GGA-PBE predicts that SnSi3O8 (space group Pmmm) has a volume of 9.2 Å³/atom. PET-OMAD-S (machine-learned potential) gives NbLaBa₂O₆ (space group C2/m) a volume of 16.1 Å³/atom. Measurements on it find a volume of 15.61 Å³/atom (300 K, diffraction). MACE-MPA-0 (machine-learned potential) gives VTiO₄ (space group Pmn2₁) a volume of 10.6 Å³/atom. optB88-vdW gives ordered Hf₀.₅Ti₀.₅Te₂ (space group C2/m) a volume of 30.2 Å³/atom. EAM (force field) gives Au₅Mo (space group P3̄m1) a volume of 17.3 Å³/atom. GGA-PBE predicts that ilmenite-type MgSnO3 (space group R-3) has a volume of 12.0 Å³/atom. SevenNet-l3i5 (machine-learned potential) gives InAuO₂ (space group R3̄m) a volume of 15.4 Å³/atom. Stillinger-Weber (force field) gives ordered CdSe₀.₇₅Te₀.₂₅ (space group Pmm2) a volume of 29.2 Å³/atom.